Calculated properties

| formula | symmetry | system | method | result | experiment |
|---|---|---|---|---|---|
| K<sub>2</sub>TlAc<sub>3</sub>Se<sub>6</sub> | I4<sub>1</sub>/amd | - | r2SCAN+rVV10 | net spin moment 0.00 μB/atom | - |
| Rb<sub>2</sub>PdH<sub>4</sub> | P4<sub>2</sub>/mnm | - | hybrid DFT (HSE06) | theoretical energy gap 4.32 eV | - |
| Y4MgH6 | I4/mmm | compare: mixture | BEEF-vdW against the same mixture | E(compound) − E(competing-phase mixture) in BEEF-vdW 11 meV atom⁻¹ | - |
| Rb<sub>2</sub>MnCl<sub>5</sub> | P4/mmm | - | r2SCAN+U+rVV10 | net spin moment 0.00 μB/atom | - |
| LuHBr | R-3m | - | DFT (PBE) | ionisation energy of a free-standing layer 3.00 eV; vacuum level difference across the freestanding monolayer 0.00 eV; theoretical bulk-to-monolayer band-gap widening 0.00 eV; isolated-layer net areal moment density m/A 0 μB per nm²; exfoliation energy 0.50 meV/Å² | - |
| Fe<sub>3</sub>V<sub>3</sub>O<sub>10</sub> | P1 | - | r2SCAN+U | calculated density 4.84 g/cm^3; energy above the lowest-energy combination of other phases 19 meV atom⁻¹ | - |
| Tl4V2O7 | P-3m1 | - | DFT (r2SCAN) | volume 18.3 Å³ per atom | volume = 18.17 Å³/atom (293 K, diffraction) |
| Ca<sub>2</sub>FeTcO<sub>6</sub> | P2<sub>1</sub>/c | - | DFT (r2SCAN) | current spin polarization along the optimal direction 0.0 %; maximum altermagnetic spin splitting 0.00 eV; mean altermagnetic spin-splitting energy ⟨ΔE⟩ 0.000 eV; E(lowest non-altermagnetic order) − E(lowest altermagnetic order) -41.9 meV per magnetic atom | - |
| Sr<sub>2</sub>LuGaO<sub>5</sub> | Ima2 | - | DFT (PBEsol) | theoretical energy gap 1.84 eV | - |
| α-BaAlF<sub>5</sub> | - | - | DFT (r2SCAN) | calculated density 4.59 g/cm^3; energy above the lowest-energy combination of other phases -6 meV atom⁻¹; cohesive energy per atom 5.50 eV per atom | density = 4.53 g/cm³ (α, orthorhombic, powder) |
| TlAuCl<sub>2</sub> | Pa-3 | non-spin-polarized | DFT (r2SCAN) | calculated density 6.35 g/cm^3; cohesive energy per atom 2.79 eV per atom | - |
| MnVS<sub>2</sub> | P6<sub>3</sub>mc | - | DFT (r2SCAN) | net spin moment 0.00 μB/atom | - |
| ScCrS3 | R-3 | - | r2SCAN+rVV10 | ΔE<sub>f</sub> -1.56 eV per atom | - |
| LiAl(CN<sub>2</sub>)<sub>2</sub> | C2/m | - | r2SCAN+rVV10 | volume 9.6 Å³ per atom | - |
| skutterudite IrSb<sub>3</sub> | - | - | DFT (r2SCAN) | ΔE<sub>f</sub> -0.40 eV per atom | formation enthalpy = -182 kJ/mol, or -0.4716 eV/atom (powder, high-temperature direct synthesis calorimetry) |
| wurtzite HgTe | - | - | r2SCAN+rVV10 | net spin moment 0.00 μB/atom | - |